MgB7 (Imma) was studied in HSEsol, where its computed maximum gap around the Fermi energy equals 2.142 eV and its computed gap between the highest occupied and lowest unoccupied levels equals 2.142 eV. In the lab, MgB7 (Imma) shows a band gap of 1.9 eV (single crystal, UV-vis spectroscopy).